TaIr2B2 in #9 | GGA-PBE | formation energy -0.50 eV per atom
KVBr3 in #62 | r2SCAN+rVV10 | largest atomic moment 2.48 μB | magnetisation 0.00 T | lead of parallel spins over the best other order -100.1 meV per magnetic atom
CsBiTe2 in #166 | r2SCAN+rVV10 | density 6.14 g/cm³ | energy above competing phases -30 meV/atom | cohesive energy 2.83 eV/atom
MnAl2SiO6 in #5 | r2SCAN+U | density 3.83 g/cm³
PbLaO2Cl in #129 | r2SCANh | theoretical band gap 3.47 eV
SmGa2 in #191 | r²SCAN (remark: 4f moments left out) | magnetic moment 0.00 μB per atom
Cs2PtTe2 in #71 | HSE | theoretical least direct gap 2.33 eV
PbAl2GeO6 in #148 | r2SCAN+rVV10 | shear modulus 45.8 GPa | Young's modulus 111 GPa
KNaCo2O4 in #82 | r2SCAN+U | formation energy -1.39 eV per atom
SrThN2 in R-3m | r2SCAN+rVV10 | magnetic moment 0.00 μB per atom
BaGd2Th2O8 in R-3m | HSE | theoretical band gap 4.77 eV
CoMnI4 in #17 | r2SCAN+U | density 4.26 g/cm³ | energy above competing phases 3 meV/atom
TlFeSe2 in Pna21 | r²SCAN | theoretical band gap 0.81 eV; vs lab value: TlFeSe2 (C2/m): band gap = 0.68 eV (electrical conductivity vs temperature)
Mg3Pd in #62 | GGA-PBE | volume 20.3 Å³ per atom; vs lab value: Mg3Pd (P63cm): volume = 19.39 Å³/atom (293 K, diffraction)
Tl2O in #115 | rev-vdW-DF2 | magnetic moment 0.00 μB per atom
Sc2IrAl in #225 | GGA-PBE | magnetic moment 0.00 μB per atom
Hf3Co in #121 | r²SCAN | magnetic moment 0.08 μB per atom
Ba2Hf3O8 in #65 | DD-r2SCANH with spin-orbit coupling | theoretical band gap 5.93 eV
Ga2SnTeSe2 in #156 | r2SCAN+rVV10 | magnetic moment 0.00 μB per atom
Mn2O(PO4) in #15 | a test of r2SCAN+U's magnetic order (no splitting calculated) | mean altermagnetic splitting in HSE06 0.000 eV
OsNb4N3H2 in #187 | r²SCAN | volume 10.1 Å³ per atom
Sc5Ni2Te2 in #63 | GGA-PBE | volume 21.1 Å³ per atom
HfCuIn in #216 | GGA-PBE | magnetic moment 0.00 μB per atom
HoPt4Au2Hg in #139 | vdW-DF3-opt2 (remark: 4f moments left out) | magnetic moment 0.00 μB per atom
CsTlTiO3 in P21/m | HSEsol | theoretical band gap 3.82 eV
full-Heusler Ru2MnSb | GGA-PBE | formation energy -0.07 eV per atom
K2B2S3O13 in C2 | r²SCAN | volume 13.5 Å³ per atom
Br in #225 | r2SCAN+D3 | magnetic moment 0.00 μB per atom
NaCuS2 in #129 | HSE | theoretical band gap 0.83 eV
Li3MgNbO5 in #8 | r2SCAN+U | formation energy -2.75 eV per atom
RhPSe in #198 | a learned potential, Reuss's bound at 300 K, on a structure that the potential relaxed and DFT didn't | Reuss bulk modulus at 300 K by a learned potential 166.1 GPa
NaGe2VO6 in #15 | r²SCAN | volume 11.6 Å³ per atom; vs lab value: volume = 11.60 Å³/atom (diffraction)